Simulation summary

formula; symmetry; case; measured; functional; remark; result
Ti2Sn; P63/mmc; +0.5% biaxial strain in the (0001) plane; -; PET-OMat-S (machine-learned potential); -; "E_strain 0.834 meV per atom; direction-averaged in-plane stress σip (positive for tension) 1.430 GPa"
InS; -; sheet, -1.6% uniaxial strain in its plane, at right angles to a shortest lattice vector; -; r2SCAN+D4; -; CBM effective mass 0.26 m₀
LiCrO₂; C2/m; -; -; LDA+U; -; total magnetic moment per atom 0.00 μ_B/atom
Mg₃Sb₂; Pn3̄m; -; Mg3Sb2 (P-3m1): volume = 26.18 Å³/atom (diffraction); r2SCAN meta-GGA; -; V/N 29.0 Å^3/atom
ordered Mg₀.₇₅Cd₀.₂₅F₂; Cmmm; under uniaxial strain of +4.5% in the [100] direction; -; PBE0@PBE; -; calculated Eg 7.79 eV
TlBiCr₂O₆; Pmm2; -; -; TPSS; doubtful: it includes the strain energy of another functional's geometry; ΔHf -1.47 eV/atom
NiCu₃; Cmmm; -; -; DFT (PBEsol); -; V/N 11.1 Å^3/atom
GaS; -; ultrathin sheet, uniaxial ΔL/L0 = -1.5% along the in-plane direction orthogonal to a shortest lattice vector; -; DFT (PBEsol); doubtful; "⟨dNN⟩ 2.315 Å; shortest Ga–neighbor distance in the first coordination shell 2.315 Å"